Computed values

Within RS-DDH, GaAl2N3 (space group I-4m2) (at 3 GPa) is found to have a calculated minimum direct band gap of 5.071 eV. When GaAl2N3 (alloy, P63mc) is measured, the band gap is 4.87 eV (film, optical transmittance and reflectance).
orthorhombic tridymite (SiO₂) (space group C222₁) (biaxially strained by +1% in the (100) plane) was studied in HISS, where its calculated minimum direct band gap equals 8.314 eV. When unstrained SiO2 (P42/mnm) is measured, the optical gap is 8.75 eV (single crystal, 290 K, optical absorption threshold).
InGaZnO₄ (space group R3m) (external pressure of 2.5 GPa) was studied in r2SCAN, where its calculated minimum direct band gap equals 1.819 eV. As measured, InGaZnO4 (R-3m) at ambient pressure has a band gap of 3.27 eV (powder, optical gap).
BeCd2Te3 (space group P3m1) (+2.4% biaxial strain in the (0001) plane) was studied in PBEsol, where its calculated minimum direct band gap equals 1.083 eV.
AlTe (space group R3̄m) (biaxially strained by +0.75% in the (0001) plane) was studied in HSE06+D3(BJ), where its calculated minimum direct band gap equals 2.034 eV.
Within HSE06, HfRuIrAl (space group F4̄3m) (with the lattice vectors of TiRuIrAl) is found to have a calculated minimum direct band gap of 0.841 eV.
Within r²SCAN+D3(BJ)-ATM, monoclinic CaSi₂O₅ is found to have a calculated minimum direct band gap of 6.121 eV.
Within HSE06, CsRb₂At₃ (space group P3̄m1) (biaxially strained by -0.5% in the (0001) plane) is found to have a calculated minimum direct band gap of 3.940 eV.